{"compound": "yttrium orthoaluminate", "space_group": "R-3c, rhombohedral", "system": "+1% biaxial strain parallel to (0001)", "method": "HSE06@PBE", "calculated smallest valence-to-conduction band gap at the same k-point [eV]": 6.973}
{"compound": "silver antimony selenide", "space_group": "P3m1, trigonal", "method": "HSE06@PBE", "calculated smallest valence-to-conduction band gap at the same k-point [eV]": 0.891}
{"compound": "spinel cadmium aluminum selenide", "method": "HSE06 hybrid DFT", "calculated smallest valence-to-conduction band gap at the same k-point [eV]": 2.275, "observed": "CdAl2Se4 (I-4): band gap 3.08 eV (13 K, optical energy gap)"}
{"compound": "Mo1 S1 Se1", "space_group": "P63mc, hexagonal", "system": "+1.6% biaxial strain parallel to (0001)", "method": "PBE+D3(BJ)", "calculated smallest valence-to-conduction band gap at the same k-point [eV]": 1.419}
{"compound": "ordered Ti0.5Zr0.5S2", "space_group": "P3m1, trigonal", "system": "uniaxial [11-20] strain of -0.75%", "method": "GW (G0W0@PBE)", "calculated smallest valence-to-conduction band gap at the same k-point [eV]": 1.444}
{"compound": "C2 N2 S2 Sr1", "space_group": "C2/c, monoclinic", "system": "uniaxial [010] strain of -1.6%", "method": "HSEsol", "calculated smallest valence-to-conduction band gap at the same k-point [eV]": 4.900}
{"compound": "ordered In0.5Ga0.5AlS3", "space_group": "R3, rhombohedral", "method": "HSE06@PBE", "calculated smallest valence-to-conduction band gap at the same k-point [eV]": 2.710}
{"compound": "ordered Ba0.5Ca0.5Mg2P2", "space_group": "P2/m, monoclinic", "system": "biaxially strained by +3% in the (100) plane, cell otherwise fixed", "method": "HSE06@PBE", "calculated smallest valence-to-conduction band gap at the same k-point [eV]": 1.997}